First-principles data

| Formula | Symmetry | Case | Method | Remark | Result | experiment |
|---|---|---|---|---|---|---|
| Br1 I1 Pb1 | P21/m | (100) in-plane biaxial strain of -1% | DSH | - | computed lowest direct band-gap energy E_dir 3.844 eV | - |
| ordered In0.5Ga0.25Al0.25Sb | I-42m | - | DFT-PBEsol | - | atomic volume 31.6 Å3/atom | - |
| TlBr2I | C2/m | - | r2SCAN+rVV10 | - | computed lowest direct band-gap energy E_dir 2.174 eV | - |
| N1 Ta1 | I41md | (001) in-plane biaxial strain of +2.4%, no out-of-plane cell relaxation | GW (G0W0@HSE06) | - | computed energy band gap 1.04 eV | unstrained N1 Ta1 (ε, hexagonal, P-62m): band gap 0 eV (a metal, no gap) |
| Ge1 Sr1 Te2 | R-3m | - | DFT-r2SCAN | - | conduction-band effective mass 0.22 m0 | - |
| ordered Mg0.5Cd0.25Hg0.25S0.5Se0.5 | Pmm2 | - | DFT-r2SCAN | - | atomic volume 25.8 Å3/atom | - |
| Lu3TaO7 | C2221 | on the lattice of La3TaO7 | DFT-PBEsol | without LO-TO splitting | highest optical phonon frequency at Γ 773 cm-1 | - |
| GeSe | R-3m | on the lattice of GeTe | rVV10 | without LO-TO splitting | highest optical phonon frequency at Γ 199 cm-1 | unstrained GeSe (gamma, hexagonal layered, P63mc): highest zone-centre phonon 269 cm⁻¹ (Raman spectroscopy) |
| InGa2PBi2 | I-4m2 | - | DFT-HSE06 | - | DOS near E_F (about ±0.2 eV) 0.027 states/eV per atom | - |
| Co2C | Pnnm | -1.5% biaxial strain in the (001) plane | DFT-r2SCAN | - | maximum distance from C to its first-shell neighbors 1.887 angstrom; lattice strain perpendicular to the (001) planes 1.367 % | - |
| ordered Hf0.25Zr0.5Ti0.25O2 | Cmmm | - | DFT-r2SCAN | - | isotropic shear modulus μ (Hill approximation) 106.3 GPa; E_Hill 275.3 GPa; Hill-averaged Poisson ratio 0.294; longitudinal sound velocity v_l (polycrystalline) 7.723 km s⁻¹; v_t (polycrystal) 4.169 km s⁻¹ | - |
| Co9 Cu2 Pd1 | Immm | - | DFT-r2SCAN | - | atomic volume 11.4 Å3/atom | - |
| Ca1 Cs2 S2 | Ibam | - | DFT (LDA) | doubtful: it includes the strain energy of another functional's geometry | formation enthalpy -1.55 eV atom⁻¹ | - |
| ordered IrGa0.5Al0.5 | P4/mmm | in the Co2GaAl lattice | DFT-PBEsol | - | DOS near E_F (about ±0.2 eV) 0.243 states/eV per atom; average v_F 4.032 10⁵ m/s | - |
| CuAlSeS | Pm | - | DFT-PBEsol | - | formation enthalpy -0.57 eV atom⁻¹ | - |
| Ag2Se | Pnma | - | DFT-HSE06 | doubtful | computed lowest direct band-gap energy E_dir 0.386 eV | Ag2Se (orthorhombic, P212121): band gap 0.15 eV |
| Pb6SnTe7 | R-3m | - | DFT-PBEsol | - | lowest q = 0 optical phonon frequency ν_opt (minus sign if imaginary) 24.70 cm-1; κ_l,avg (300 K) 1.742 W/(m K); lattice contribution to the thermal conductivity normal to the c axis at room temperature 1.662 W/(m K); c-axis lattice thermal conductivity at room temperature 1.903 W/(m K); lattice thermal conductivity (κ_xx + κ_yy + κ_zz)/3 at room temperature with one isotope per element 1.748 W/(m K) | - |
| BaO3 | Aea2 | at 2.5 GPa | optB88-vdW | without LO-TO splitting | highest optical phonon frequency at Γ 850 cm-1 | - |
| half-Heusler TiCoAs | - | - | DFT-PBEsol | - | lowest q = 0 optical phonon frequency ν_opt (minus sign if imaginary) 258.4 cm-1; ⟨ε_∞⟩ 18.97; long-wavelength index of refraction (isotropic average) 4.356; birefringence n_∥ − n_⊥ relative to the optic axis 0.000 | - |
| Ag3 F7 Zr1 | Cm | - | LC-ωPBE | - | computed lowest direct band-gap energy E_dir 9.754 eV | - |
| CuSi2P3 | Imm2 | - | mBEEF | - | atomic volume 17.7 Å3/atom | - |
| Fr1 In1 Te2 | P63/mmc | - | PET-MAD-S 1.6 (machine-learned potential) | - | elastic stiffness constant C44 14.46 GPa; Hill-averaged Poisson ratio 0.305; longitudinal sound velocity v_l (polycrystalline) 2.668 km s⁻¹; v_t (polycrystal) 1.414 km s⁻¹; Debye characteristic temperature from elastic data 139.6 K | - |
| In1 N1 Sc2 Y1 | P4/mmm | - | MS-B86bl | - | DOS near E_F (about ±0.4 eV) 0.493 states/eV per atom | - |
| Mg1 Pb5 Te7 Zn1 | R3m | - | r2SCAN+rVV10 | - | formation enthalpy -0.37 eV atom⁻¹ | - |